Calculated properties

HSE06 gives caesium auride (Pnma, #62) a calculated least direct gap of 0.85 eV and a calculated band gap with spin-orbit coupling of 0.85 eV. As measured, CsAu (Pm-3m) has an optical gap of 2.6 eV (optical absorption).

HSE06 gives Sc2LiKSe4 (R-3m, #166) a calculated least direct gap of 3.05 eV.

r2SCAN+rVV10 predicts that Fe4Cs3F12 (Cm, #8) has a calculated least direct gap of 0.48 eV.

HSE06 predicts that lutetium oxide iodide (P4/nmm, #129) has a calculated least direct gap of 4.58 eV.

HSE06 gives InLuCsF7 (Amm2, #38) a calculated least direct gap of 6.97 eV, a density of 5.56 g/cm³ and an energy above competing phases of -12 meV/atom.

HSE06 predicts that Cs2SiAs2 (Ibam) has a calculated least direct gap of 2.23 eV.

HSE06 gives phosphoryl nitride (P212121, #19) a calculated least direct gap of 6.09 eV.

r²SCAN predicts that CaMgAlF7 (Imma) has a calculated least direct gap of 7.59 eV.

r²SCAN gives CoRb4O2F3 (Cmmm, #65) a calculated least direct gap of 0.70 eV.

r2SCANh predicts that W2TlRbO8 (C2/c, #15) has a calculated least direct gap of 3.39 eV, a calculated band gap with spin-orbit coupling of 3.30 eV, a density of 8.16 g/cm³ and an energy above competing phases of -3 meV/atom.

r2SCANh predicts that MgBe2H6 (F222) has a calculated least direct gap of 6.39 eV and a density of 0.74 g/cm³.

PBE gives Rb4OBr2 (I4/mmm) a calculated least direct gap of 0.60 eV.

HSE06 gives wurtz-kesterite ZnLi2GeSe4 a calculated least direct gap of 2.99 eV. In the lab, it shows a band gap of 2.5 eV (monoclinic, approximate value).

HSE06 predicts that α-BiBO (C2, #5) has a calculated least direct gap of 5.89 eV.

HSE06 predicts that CoLiN (P21/c, #14) has a calculated least direct gap of 1.34 eV.

HSE06 predicts that Mg3I2Cl4 (C2/m) has a calculated least direct gap of 5.62 eV.

HSE06 predicts that UNI (P4/nmm, #129) has a calculated least direct gap of 0.85 eV.

PBE0 predicts that CsBiF6 (R-3) has a calculated least direct gap of 6.79 eV, a density of 3.06 g/cm³ and an energy above competing phases of -136 meV/atom.

HSE06 gives K2NiF4-type dicalcium germanate a calculated least direct gap of 5.61 eV.

r²SCAN predicts that (H3O)Li2(HSO4)(SO4)·H2O (P1, #1) has a calculated least direct gap of 6.55 eV.

r2SCAN+rVV10 predicts that defect chalcopyrite HgIn2Te4 (I-4) has a calculated least direct gap of 0.96 eV. Experimentally, it has a band gap of 0.86 eV (defect chalcopyrite, 298 K, structure assignment uncertain).

r2SCAN+U gives FeNiBi2O6 (Pc, #7) a calculated least direct gap of 0.43 eV.

HSE06 gives vacancy-ordered double perovskite Cs2PdBr6 (Fm-3m) a calculated least direct gap of 1.47 eV.

PBE predicts that SrCl2 (Pnma) has a calculated least direct gap of 5.39 eV. When SrCl2 (Fm-3m) is measured, the band gap is 7.5 eV.